DFT results

- TaS [Pnma]: DFT (PBE) average volume per atom 15.9 Å^3/atom
- ordered Zr₀.₄Ti₀.₆N [C2/m], uniaxial strain ε = -2.4% along [001]: SevenNet-l3i5 (machine-learned potential) average volume per atom 10.6 Å^3/atom
- Na1 O2 Tm1 [I4₁/amd], biaxial ε_∥ = +1.5%, (001) plane: DFT (PBE) average volume per atom 13.7 Å^3/atom
- CuInSe₂ (copper indium diselenide) [P4̄m2], biaxial ε_∥ = -1%, (001) plane: DFT (PBEsol) average volume per atom 24.0 Å^3/atom [experiment: unstrained CuInSe2 (I-42d): volume = 24.29 Å³/atom (diffraction)]